DFT results

- C5H4ClNO2 (space group P21/c): r2SCAN+rVV10 atomic volume 10.7 Å^3/atom [experimental value: volume 11.56 Å³/atom (298 K, diffraction)]
- FeNbO3F (space group P21/m): HSE06 calculated band gap 2.74 eV
- Cd(BF4)Br (space group C2/m): r2SCAN+rVV10 shifted to the HSE06 gap static refractive index n(0) 1.61, electronic dielectric constant 2.60, n at 589 nm 1.64, long-wavelength birefringence 0.144, refractive-index anisotropy at 589 nm 0.162, Abbe number V_d 36
- K5BaNbP4 (space group Cc): r2SCAN+rVV10 atomic volume 31.9 Å^3/atom
- Fe2Zn5 (space group P4/mbm): r²SCAN net spin moment 0.00 μ_B/atom
- GaSbO4 (space group I41md): r²SCAN effective mass of electrons 0.26 m₀
- Y4ScSe5 (space group I4/mmm): r²SCAN R at λ = 450 nm 17 %, R at λ = 550 nm 49 %, R at λ = 633 nm 72 %, R at λ = 650 nm 74 %
- RbAuCl2 (space group R-3m): r2SCAN+rVV10 calculated smallest direct gap including spin–orbit coupling (SOC) 3.93 eV
- Cu3PTe4 (space group Pmn21): r2SCAN+rVV10 atomic volume 25.1 Å^3/atom
- KNa(SH)2 (space group C2/m): r2SCAN+rVV10 absolute value of eQV_zz/h at the sodium nucleus 1.09 MHz, highest NQR transition frequency for Na 0.550 MHz, EFG V_zz (H) 2.16 ×10²¹ V/m², η_Q(H) 0.01, absolute value of eQV_zz/h at the hydrogen nucleus 0.149 MHz, highest NQR transition frequency for H 0.112 MHz
- Sr3In2GeSi (space group Imm2): r²SCAN interband imaginary permittivity ε″ at 3 eV 13, interband imaginary permittivity ε″ at 5 eV 5.7
- C24H20BrNO3 (space group P1): r2SCAN+rVV10 2p-projected electron count per C site in the occupied bands 2.8, mean energy of the filled carbon 2p states measured from the valence band edge -4.40 eV, 1s-projected electron count per H site in the occupied bands 0.7, mean energy of the filled hydrogen 1s states measured from the valence band edge -5.17 eV, 2p-projected electron count per O site in the occupied bands 4.5, mean energy of the filled oxygen 2p states measured from the valence band edge -3.35 eV
- La2Ag5Zn5 (space group Pmmm): r²SCAN ε′(633 nm) -11, imaginary dielectric function ε_2(633 nm) 16
- ScCu2Zn4 (space group I4/mmm): r²SCAN R at λ = 450 nm 51 %, R at λ = 550 nm 54 %, R at λ = 633 nm 58 %, R at λ = 650 nm 58 %
- Y2MgCu2 (space group C2/c): r²SCAN C_abs/V of a small sphere in water (400–700 nm) 31 μm²/μm³, C_abs/V of a small sphere in water (700–1350 nm) 4.5 μm²/μm³
- C9H5N3S (space group P-1): HSE06 calculated minimum direct band gap 3.33 eV, calculated band-gap energy (incl. SOC) 3.23 eV
- V5NiRh4 (space group Pmmm): r²SCAN max. atomic-sphere spin moment m_s 1.10 μB
- K6RaBr8 (space group Fm-3m): r2SCAN+rVV10 EFG V_zz (K) 0.143 ×10²¹ V/m², η_Q(K) 0.92, absolute value of eQV_zz/h at the potassium nucleus 0.208 MHz, highest NQR transition frequency for K 0.118 MHz, EFG V_zz (Ra) 0.00 ×10²¹ V/m²
- LaPd2Ga3 (space group P6/mmm): r²SCAN Pd–Ga nearest-neighbor distance 2.66 Å, La–Pd nearest-neighbor distance 3.14 Å
- CuSb2Xe2F16 (space group P21/c): r2SCAN+U+rVV10 m(Cu) 0.81 μB
- Mg2InCr3S8 (space group R-3m): r²SCAN shear modulus of elasticity 34.2 GPa, modulus of elasticity in tension 90.2 GPa, Poisson ratio 0.32, density 3.46 g/cm3, incompressibility K 82.4 GPa, universal anisotropy index A^U 0.75
- C-type RhP3O9 (space group Cc): r²SCAN effective mass of electrons 20.00 m₀
- NaLiPdSe2 (space group Cmc21): r2SCAN shifted to the HSE06 gap refractive index n along [100] at λ = 589 nm 4.80, index of refraction along b at a wavelength of 589 nm 3.29, refractive index n in the crystallographic c direction at λ = 589 nm 3.50
- CaPt2Cu3 (space group P6/mmm): r²SCAN average Bader volume per Ca atom 12.9 Å³, average Bader volume per Pt atom 20.5 Å³, average Bader volume per Cu atom 14.1 Å³